According to r2SCAN+SOC, Th<sub>3</sub>Cd<sub>5</sub> (Cmcm) has a density of states within about 0.4 eV of the Fermi level of 0.861 states/eV per atom. At the DFT (PBE) level, MnPtSe2 (P-3m1) shows a density of states within about 0.4 eV of the Fermi level of 0.654 states/eV per atom and a largest spin moment on one atom of 3.721 μB. According to DFT (PBEsol), CaCu3Ti4O12 (Im-3) (-0.75% biaxial strain in the (111) plane) has a density of states within about 0.4 eV of the Fermi level of 0.167 states/eV per atom, a spin polarisation near the Fermi level of 2.70 %, a largest spin moment on one atom of 0.535 μB, an energy relative to the unstrained cell of 1.479 meV/atom and a mean in-plane stress, positive in tension of -2.841 GPa. As measured, unstrained CaCu3Ti4O12 (Im-3) has an ordered moment of 0.796 μB (for Cu, 2 K, four-circle neutron diffraction). According to DFT (PBE), TiZr2Al (R-3m) (+1.6% uniaxial strain along [11-20], other dimensions held) has a density of states within about 0.4 eV of the Fermi level of 1.009 states/eV per atom, a largest spin moment on one atom of 1.229 μB, an energy relative to the unstrained cell of 2.416 meV/atom and a uniaxial stress, positive in tension of 2.493 GPa. According to DFT (PBE), PdNi6Cu2Sn3 (P-3m1) (-1.5% biaxial strain in the (0001) plane) has a density of states within about 0.4 eV of the Fermi level of 0.551 states/eV per atom. At the r2SCAN+D3(BJ) level, TaMo<sub>3</sub>S<sub>7</sub>Te (Cm) (-0.5% isotropic strain within the (100) plane) shows a density of states within about 0.4 eV of the Fermi level of 0.238 states/eV per atom, an energy relative to the unstrained cell of 0.879 meV/atom and a mean in-plane stress, positive in tension of -1.283 GPa. At the r2SCAN meta-GGA level, Ta5WN6 (Cm) shows a density of states within about 0.4 eV of the Fermi level of 0.237 states/eV per atom. At the revTPSS level, RuCo<sub>3</sub>Si<sub>8</sub> (C2/m) (P = 4.5 GPa) shows a density of states within about 0.4 eV of the Fermi level of 0.380 states/eV per atom. According to DFT (PBE), Sn2WReS8 (Pmm2) (remark: doubtful: the cells may differ in a second way, such as a distortion that only some of them made, so their differences needn't come from the stated change) has a density of states within about 0.4 eV of the Fermi level of 0.346 states/eV per atom. According to DFT (PBEsol), CrWVO6 (P-421m) (+2.4% biaxial strain in the (001) plane, other dimensions held) has a density of states within about 0.4 eV of the Fermi level of 0.364 states/eV per atom, a spin polarisation near the Fermi level of 52.15 %, a largest spin moment on one atom of 2.757 μB, an energy relative to the unstrained cell of 17.52 meV/atom and a mean in-plane stress, positive in tension of 11.30 GPa. According to r2SCAN meta-GGA, Hf2MnCo (I4/mmm) (remark: doubtful: the average over energy may be far from the value at the Fermi level itself, and can even change the other way) has a density of states within about 0.4 eV of the Fermi level of 0.498 states/eV per atom. According to DFT (PBE), TiV<sub>2</sub>NbO<sub>8</sub> (Cmmm) has a density of states within about 0.4 eV of the Fermi level of 0.421 states/eV per atom, a spin polarisation near the Fermi level of 91.28 % and a largest spin moment on one atom of 1.500 μB. At the r2SCAN meta-GGA level, Co<sub>3</sub>IrSi<sub>8</sub> (Cmmm) (P = 4 GPa) shows a density of states within about 0.4 eV of the Fermi level of 0.304 states/eV per atom. At the DFT (PBE) level, HfNb<sub>4</sub>VN<sub>6</sub> (P3m1) shows a density of states within about 0.4 eV of the Fermi level of 0.529 states/eV per atom. According to r2SCAN meta-GGA, Ni<sub>6</sub>MoSi<sub>6</sub> (P6/mmm) (+2.4% isotropic strain within the (0001) plane) (remark: doubtful) has a density of states within about 0.4 eV of the Fermi level of 0.395 states/eV per atom. According to DFT (PBEsol), Hf<sub>5</sub>ZrCN<sub>5</sub> (P3m1) (P = 8 GPa) has a density of states within about 0.4 eV of the Fermi level of 0.277 states/eV per atom. According to DFT (PBEsol), C14 HfAl<sub>2</sub> (-1.6% isotropic strain within the (0001) plane) has a density of states within about 0.4 eV of the Fermi level of 0.333 states/eV per atom, an energy relative to the unstrained cell of 8.295 meV/atom and a mean in-plane stress, positive in tension of -5.002 GPa. According to DFT (PBEsol), WMo2N3 (P-6m2) (+2% biaxial strain in the (11-20) plane, other dimensions held) has a density of states within about 0.4 eV of the Fermi level of 0.489 states/eV per atom, an energy relative to the unstrained cell of 22.33 meV/atom and a mean in-plane stress, positive in tension of 17.55 GPa. At the r2SCAN meta-GGA level, Hf<sub>4</sub>AlN<sub>3</sub> (P6<sub>3</sub>/mmc) (+0.5% isotropic strain within the (0001) plane) shows a density of states within about 0.4 eV of the Fermi level of 0.230 states/eV per atom. At the DFT (PBE) level, ZnMn2Se4 (Fd-3m) shows a density of states within about 0.4 eV of the Fermi level of 0.445 states/eV per atom, a spin polarisation near the Fermi level of 60.41 % and a largest spin moment on one atom of 3.767 μB. According to r2SCAN meta-GGA, TaSbSe<sub>5</sub> (Cmmm) (P = 20 GPa) has a density of states within about 0.4 eV of the Fermi level of 0.596 states/eV per atom. According to DFT (PBEsol), monoclinic Cu<sub>6</sub>Sn<sub>5</sub> (+1% isotropic strain within the (001) plane) has a density of states within about 0.4 eV of the Fermi level of 0.335 states/eV per atom, an energy relative to the unstrained cell of 1.631 meV/atom and a mean in-plane stress, positive in tension of 1.541 GPa. According to DFT (PBEsol), CrN (I4/mmm) ((001) in-plane biaxial strain of -4.5%, no out-of-plane cell relaxation) has a density of states within about 0.4 eV of the Fermi level of 0.762 states/eV per atom, a largest spin moment on one atom of 1.801 μB and a mean in-plane stress, positive in tension of -42.66 GPa. In the lab, unstrained CrN (phase not stated) shows an ordered moment of 2.36 μB (for Cr, 4.2 K, low-temperature distorted phase, neutron diffraction). According to DFT (PBE), AgCuAu<sub>2</sub>Sn<sub>2</sub> (Cmcm) (+2.4% isotropic strain within the (001) plane) has a density of states within about 0.4 eV of the Fermi level of 0.363 states/eV per atom and a mean in-plane stress, positive in tension of 2.047 GPa. According to DFT-LDA, RuCo<sub>4</sub>Si<sub>10</sub> (Immm) (-1.5% isotropic strain within the (001) plane) has a density of states within about 0.4 eV of the Fermi level of 0.419 states/eV per atom. According to rev-vdW-DF2, SnCd<sub>7</sub>S<sub>2</sub>Se<sub>6</sub> (P4mm) has a density of states within about 0.4 eV of the Fermi level of 0.153 states/eV per atom. According to DFT-LDA, Si4GeC2Sn (Pm) (Pm order with 57% unlike pairs) has a density of states within about 0.4 eV of the Fermi level of 0.166 states/eV per atom. At the r2SCAN meta-GGA level, Sc4Ir7Co (C2/m) (+2.4% uniaxial strain along [001], other dimensions held) shows a density of states within about 0.4 eV of the Fermi level of 0.808 states/eV per atom. At the rev-vdW-DF2 level, Au9Ag2CuIn3 (P3m1) shows a density of states within about 0.4 eV of the Fermi level of 0.324 states/eV per atom. At the DFT-LDA level, Ni<sub>8</sub>As<sub>6</sub>BiSb (Fmm2) (uniaxial [001] strain of +1.5%) shows a density of states within about 0.4 eV of the Fermi level of 0.629 states/eV per atom. According to DFT-LDA, TiCrN<sub>2</sub> (P4/mmm) has a density of states within about 0.4 eV of the Fermi level of 0.598 states/eV per atom, a spin polarisation near the Fermi level of 25.86 % and a largest spin moment on one atom of 2.100 μB. According to vdW-DF-C09, Mg10AlBi (C2) (remark: doubtful: the k-mesh, or the interpolation on it, may be too coarse) has a density of states within about 0.4 eV of the Fermi level of 0.428 states/eV per atom.